Calculated properties

Compound  Symmetry  Case  Method  Theoretical band gap [eV]  expt.
trigonal GaAlNP  P3m1, trigonal  -  HSE06  0.0  -
rhombohedral CdCl$_2$  R-3m, rhombohedral  nanosheet, number of layers: 1  LDA (VWN)  3.7  bulk CdCl2 (R-3m): band gap = 6.4 eV (single crystal, near-normal-incidence reflectance)
WReS$_4$  -  nanosheet  LDA  0.0  -
orthorhombic In$_2$AlN$_3$  Cmc2$_1$, orthorhombic  -  PW91  1.1  -
orthorhombic CsYZnTe$_3$  Cmcm, orthorhombic  -  HSE06  2.2  -
(100)-oriented orthorhombic IrPtGe$_2$ surface  Pmn2$_1$, orthorhombic  9.1 Å thick  PBE  0.0  -
orthorhombic VSn$_3$O$_8$  Immm, orthorhombic  -  PBE  0.4  -
tetragonal Cd$_2$ZnTe$_3$  I-4m2, tetragonal  -  PBE+D3(BJ)  0.8  -
β-H$_2$CdO$_2$  -  nanosheet, 2-layer  PBEsol+D3(BJ)  2.0  H2CdO2 (P-3m1): band gap = 4.45 eV (nanostructure, 40 nm, optical absorption)
SnGeBi4Te8  Cm  -  PBE+D3(BJ)  0.2  -
trigonal ordered Mg$_{0.5}$Zn$_{0.5}$Te  P3m1, trigonal  -  GLLB-SC  2.2  -
(10-10)-oriented trigonal Al$_6$SbAs$_5$ surface  P31m, trigonal  18.3 Å thick  PBEsol  1.2  -